Benchmark for C6H18B3Cl6N3Si3 (R3c)

### Lattice constant a
| source | value | notes |
|---|---|---|
| lab | 17.138 Å | diffraction |
| r²SCAN+D3(BJ) | 16.8 Å | calculated |

### Lattice constant c
| source | value | notes |
|---|---|---|
| lab | 12.587 Å | diffraction |
| r²SCAN+D3(BJ) | 12.19 Å | calculated |

### Volume
| source | value | notes |
|---|---|---|
| lab | 13.68 Å³/atom | diffraction |
| r²SCAN+D3(BJ) | 12.72 Å³/atom | calculated |
| r²SCAN+rVV10 | 12.59 Å³/atom | calculated |
| HSE06+D3(BJ) | 12.78 Å³/atom | calculated |
| DFT (LDA) | 11.74 Å³/atom | calculated |
| rVV10 | 12.61 Å³/atom | calculated |
| SevenNet-0+D3(BJ) (machine-learned potential) | 11.98 Å³/atom | calculated |